| compound | space group | case | measured | functional | remark | result |
|---|---|---|---|---|---|---|
| WSiC2 | I-42d, tetragonal | (001) plane strained biaxially by +2% | - | DFT-PBE | - | D(E) averaged from about 0.2 eV below to about 0.2 eV above E_F 0.691 states/eV per atom |
| ordered Hf0.5Zr0.5CrN2 | Pmm2, orthorhombic | - | - | MACE-MPA-0 (machine-learned potential) | - | mean atomic volume 10.0 Å³/atom |
| BaCd2CSe | P3m1, trigonal | (0001) plane strained biaxially by -1% | - | DFT (LDA) | - | mean atomic volume 22.1 Å³/atom |
| CuAu-I ordered In0.5Ga0.5As | P-4m2, tetragonal | biaxially strained by +1.5% in the (001) plane, cell otherwise fixed | unstrained In0.5Ga0.5As (alloy, F-43m): band gap 0.81 eV | hybrid DFT (HSE06) | - | calculated E_g^dir 0.215 eV |
| SiGe5N8 | Pm | +1.5% uniaxial strain along [001] | - | DFT-PBEsol | - | maximum first-shell Ge–neighbour separation r_max 1.882 Å; average strain perpendicular to the loading direction -0.445 % |
| hafnium molybdenum nitride HfMoN2 | P-6m2, hexagonal | under an applied pressure of 5 GPa | - | DFT-PBEsol | - | D(E) averaged from about 0.2 eV below to about 0.2 eV above E_F 0.288 states/eV per atom; average v_F 2.492 10⁵ m/s |
| awaruite (FeNi3) | - | +1.5% strain along [111], no Poisson relaxation | unstrained FeNi3 (Pm-3m): saturation moment per atom 1.183 μB (magnetic induction) | DFT-PBE | - | total magnetic moment per atom 1.19 μB/atom |
| titanium orthosilicate (TiSiO4) | Cmmm, orthorhombic | with the lattice vectors of SnSiO4 | - | MACE-MPA-0 (machine-learned potential) | without LO-TO splitting | highest phonon wavenumber at q = 0 (without LO–TO splitting) 734 cm^-1 |
| La-In-Pb compound LaInPb | I4_1md, tetragonal | - | - | DFT (r2SCAN) | - | formation energy per atom -0.51 eV/atom |
| trigonal Se | P3221 | at 6 GPa | Se (P3121) at ambient pressure: volume 27.26 Å³/atom (diffraction) | r2SCAN+D3(BJ) | - | mean atomic volume 21.9 Å³/atom |
| orthorhombic zinc silicon nitride | Pna2_1, orthorhombic | (001) plane strained biaxially by -0.5% | - | DFT (r2SCAN) | - | mean atomic volume 10.2 Å³/atom |
| δ2-molybdenum mononitride | - | - | - | r2SCAN+rVV10 | - | D(E) averaged from about 0.2 eV below to about 0.2 eV above E_F 0.443 states/eV per atom; average v_F 7.282 10⁵ m/s |
| hafnium nickel silicide HfNiSi2 | Pmn2_1, orthorhombic | biaxially strained by +1.5% in the (001) plane, cell otherwise fixed | - | CHGNet 0.3.0 (machine-learned potential) | - | strain energy per atom 6.066 meV/atom; mean in-plane stress σ_∥ (positive = tensile) 4.337 GPa |
| AsAl2BN4 | Pm, monoclinic | - | - | DFT-PBE | - | mean atomic volume 9.8 Å³/atom |
| tantalum tungsten titanium nitride TaWTi2N4 | P3m1, trigonal | - | - | vdW-DF-cx | - | D(E) averaged from about 0.4 eV below to about 0.4 eV above E_F 0.398 states/eV per atom |
| ordered ZnS0.5Se0.5 | P-4m2, tetragonal | - | - | SevenNet-0+D3(BJ) (machine-learned potential) | - | mean atomic volume 21.1 Å³/atom |
| zirconium tin sulfide ZrSn2S6 | - | free-standing 2D crystal, with the lattice vectors of ZrSn2Se6 | - | DFT (LDA) | - | average nearest-neighbor distance ⟨d_NN⟩ 2.564 Å; thickness d from the bottommost to the topmost atom 2.814 Å; ⟨d⟩ from the S site to its 3 NNs 2.579 Å |
| FeSbTe4 | P2/m, monoclinic | shear strain of +1.8% between the [010] and [001] directions | - | DFT (LDA) | - | D(E) averaged from about 0.2 eV below to about 0.2 eV above E_F 0.621 states/eV per atom |
| ScGe2SbSe5 | P3m1 | - | - | DFT (LDA) | doubtful | electron band mass 0.55 mₑ |
| Ag-Cu-Al compound AgCuAl | P3m1, trigonal | uniaxially strained by +1.2% along [0001] | - | vdW-DF2 | - | D(E) averaged from about 0.2 eV below to about 0.2 eV above E_F 0.295 states/eV per atom; average v_F 9.683 10⁵ m/s |
| titanium iridium silicide TiIrSi2 | Pmmm, orthorhombic | - | - | DFT-PBE | doubtful: it includes the strain energy of another functional's geometry | formation energy per atom -0.54 eV/atom |
| Zr9Cr4Ni | P63/mmc | - | - | DFT-PBE | - | formation energy per atom -0.03 eV/atom |
| hafnium ruthenium nickel silicide HfRu2NiSi4 | Pm, monoclinic | uniaxially strained by -0.5% along [001] | - | DFT (r2SCAN) | - | maximum first-shell Ru–neighbour separation r_max 3.077 Å; average strain perpendicular to the loading direction 0.228 % |
| niobium monophosphide (NbP) | I4_1md, tetragonal | - | - | DFT (r2SCAN) | - | mean atomic volume 15.9 Å³/atom |